First-principles data

compound; symmetry; system; method; result; lab value
hcp Ir; P63/mmc; -; DFT-PBE; volume per atom 14.5 Å^3/atom; Ir (Fm-3m): volume 14.15 Å³/atom (diffraction)
rhombohedral BN; -; sheet, 3-layer; hybrid DFT (HSE06); computed band gap 5.55 eV; BN (R3m): optical gap 6.15 eV (film, 1 layer, 4 K, deep-UV reflectance contrast)
ZrHf2S6; -; sheet; DFT (r2SCAN); electron affinity 5.19 eV; -
2-MnP4; -; germanium-on-phosphorus substitution (Ge(P)) (site 1 of 4), 1 in every 24 substituted; DFT-PBE; "total spin moment ms of the cell 0.922 μB; maximum local spin moment 0.265 μB"; -
Al1 As2 In2 P1(010); Imm2; film 6.2 angstroms in thickness; MACE-MPA-0 (machine-learned potential); E_surf 0.49 J/m²; -
wolframite-type MgWO4; P2/c; (001) surface, 7.4 Å film; HSE06@PBE; computed Eg (direct) 4.720 eV; bulk MgWO4 (wolframite, monoclinic, P2/c): band gap 4.06 eV
Co1 Fe2 Mn1; P4mm; -; DFT (r2SCAN); "electronic density of states near the Fermi level (within about 0.2 eV) 0.887 states/eV per atom; average band velocity magnitude at EF 2.790 10⁵ m/s; DOS spin polarization near EF -22.44 %; maximum local spin moment 3.072 μB"; -
Bi1 Sb3 Se3 Te3; -; sheet; PBEsol+D3(BJ); "computed largest spacing between adjacent energy levels near the Fermi level 0.871 eV; computed E_LUMO − E_HOMO 0.871 eV"; -